First-principles data

Calculations on Al4Cu11Ag (space group P-4m2) (under 3 GPa) with PBE yield a density of states within about 0.4 eV of the Fermi level of 0.296 states/eV per atom.
With PBEsol, we obtain for Pb2SeTe (space group Pmc21) a computed band gap of 0.00 eV. Measurements on PbSe0.5Te0.5 (alloy, Fm-3m) find a band gap of 0.3 eV (300 K, optical gap).